Simulation summary

orthorhombic chromium phosphide in Pnma
functional: r2SCAN
formation energy: -0.6 eV/atom
experimental value: formation enthalpy = -124 kJ/mol (give or take 0.044, at 298 K, by chemical transport)

cubic TiNbRe2 in Fm-3m
functional: the Boltzmann equation for a metal (r²SCAN, scaled by Ziman's formula, with PBEsol's spin-orbit correction)
phonon-limited resistivity at 77 K by Ziman's formula: 0.80 μΩ cm

monoclinic Ta12MoO33(40-3) surface in C2
functional: r2SCAN
remark: may be polar
surface energy: 1.3 J/m2

Rb2Sn2O3 in R-3m
functional: AMSET without the carriers' screening of phonons (r²SCAN's bands fitted to HSE06's, with spin-orbit coupling)
mobility of holes at 600 K by AMSET: 26 cm²/(V s)
peak power factor with holes at 600 K by AMSET: 2.0 μW/(cm K²)
Seebeck coefficient with 10¹⁹ holes per cm³ at 600 K by AMSET: 219 μV/K
peak figure of merit with holes at 600 K for an assumed lattice: 0.11
mobility of holes at 600 K by AMSET along the second-best axis: 28 cm²/(V s)
rate at which polar phonons scatter holes in the pure crystal at 600 K: 228.2 per ps